- KNaZn3O4 (Cm), +0.75% biaxial strain in the (001) plane: HSE06 hybrid DFT calculated direct band gap 2.852 eV
- Cd6S2Se3Te (Pm), +0.8% uniaxial strain along [001]: GLLB-SC calculated direct band gap 1.047 eV
- rhombohedral Al4C3 (R-3m): WC calculated direct band gap 1.974 eV
- FeOSe (P2₁/c, No. 14), under 20 GPa pressure: HSE06 hybrid DFT calculated direct band gap 2.968 eV
- GeMgSe₃Zn (P3m1, No. 156): HSE06 hybrid DFT calculated direct band gap 1.572 eV
- Ge₄Si₃ (C2/m, No. 12): DFT-LDA calculated direct band gap 0.874 eV
- Sn4SiS4Se6 (P3m1): r2SCAN meta-GGA calculated direct band gap 1.009 eV
- trigonal selenium, shear strain of +2.25% between the [0001] and [1-100] directions: DFT-LDA calculated direct band gap 1.393 eV [experiment: unstrained Se (P3221): smallest direct gap = 1.95 eV (at an unstated temperature)]
- Be2Cd3Se2Te3 (R3m): HSE06 hybrid DFT calculated direct band gap 1.425 eV
- AlCsS₂ (Immm, No. 71), under 8 GPa pressure: M06-HF calculated direct band gap 9.181 eV
- MgO₄Sr (C2, No. 5): HLE17 calculated direct band gap 4.292 eV
- scandium(III) telluride (Fddd, No. 70): HSE06 hybrid DFT calculated direct band gap 0.683 eV
- C₁₈H₁₂BrN₃O₃ (P-1, No. 2): HSE06+D3 calculated direct band gap 3.088 eV
- molybdenum hexafluoride (P-31m, No. 162): DSH calculated direct band gap 9.484 eV
- Au₂HgSeSiTe₃ (P1, No. 1): TPSSh (remark: doubtful) calculated direct band gap 0.684 eV
- C₂₂H₁₂O₂ (P1, No. 1): r²SCAN0 calculated direct band gap 2.722 eV
- Cd₂O₄SnZn (Imm2, No. 44): r²SCAN+D3(BJ) calculated direct band gap 1.235 eV
- MgO₃Sn₂ (C2/m, No. 12), biaxially strained by -3% in the (001) plane: HSE06+D3 calculated direct band gap 2.505 eV, harmonic mean of the directional hole effective masses 0.845 m0, E_strained − E_unstrained 17.05 meV/atom, half-trace of the in-plane stress tensor (compression negative) -5.584 GPa
- β-tin monoselenide, +2% strain along [001], no Poisson relaxation: mBJ calculated direct band gap 0.791 eV [experiment: unstrained SnSe (orthorhombic (GeS-type, Pnma)): smallest direct gap = 1.07 eV (single crystal, 20 K, photoreflectance)]
- PbZn4S3Se2 (C2/m): r2SCAN meta-GGA calculated direct band gap 0.791 eV
- ClF₃PdRb₂ (Amm2, No. 38), at the lattice parameters of K₂PdF₃Cl: DD-r²SCANH calculated direct band gap 5.556 eV
- HfO₄Sn (P-4m2, No. 115): GW (G₀W₀@PBE) calculated direct band gap 3.409 eV
- scheelite-type barium molybdate, under uniaxial strain of +3% in the [100] direction: EV93 calculated direct band gap 4.272 eV [experiment: unstrained BaMoO4 (I41/a): band gap = 4.43 eV (Urbach fit of absorption edge)]
- InO₆Sc₃ (Cm, No. 8): TPSS calculated direct band gap 3.697 eV